{"compound": "monoclinic potassium hexachlorotellurate(IV)", "method": "r²SCAN+rVV10", "B0 [GPa]": 15}
{"compound": "ZrTiAl", "space_group": "P6₃/mmc, no. 194", "method": "r2SCAN", "B0 [GPa]": 113}
{"compound": "SbSiSe₃", "space_group": "R-3, no. 148", "method": "r²SCAN+rVV10", "B0 [GPa]": 29}
{"compound": "BaCa₂Cl₆", "space_group": "P-31m, no. 162", "method": "r2SCAN", "B0 [GPa]": 26}
{"compound": "Ti₆MoCo₅", "space_group": "Immm, no. 71", "method": "r2SCAN", "B0 [GPa]": 160}
{"compound": "rock-salt PbTe", "space_group": "Fm-3m", "method": "r²SCAN+rVV10", "B0 [GPa]": 45, "experiment": "bulk modulus = 40.1 GPa"}
{"compound": "LiFe₃Ni₁₂", "space_group": "Im-3m, no. 229", "method": "r2SCAN", "B0 [GPa]": 192}
{"compound": "Na₂Ti₃O₇ (disodium trititanate)", "space_group": "P2₁/m, no. 11", "method": "r2SCAN", "B0 [GPa]": 105}
{"compound": "Rb₂In₂As₂O", "space_group": "P6₃/mmc, no. 194", "method": "r²SCAN+rVV10", "B0 [GPa]": 37}
{"compound": "CsCl-type AuZn", "method": "r2SCAN", "B0 [GPa]": 137, "experiment": "bulk modulus = 138.4 GPa (single crystal, from measured elastic constants)"}
{"compound": "Hf2CoCuGe2", "space_group": "P3m1", "method": "r2SCAN", "B0 [GPa]": 155}
{"compound": "Ti₂MnCu", "space_group": "Fm-3m, no. 225", "method": "r2SCAN", "B0 [GPa]": 172}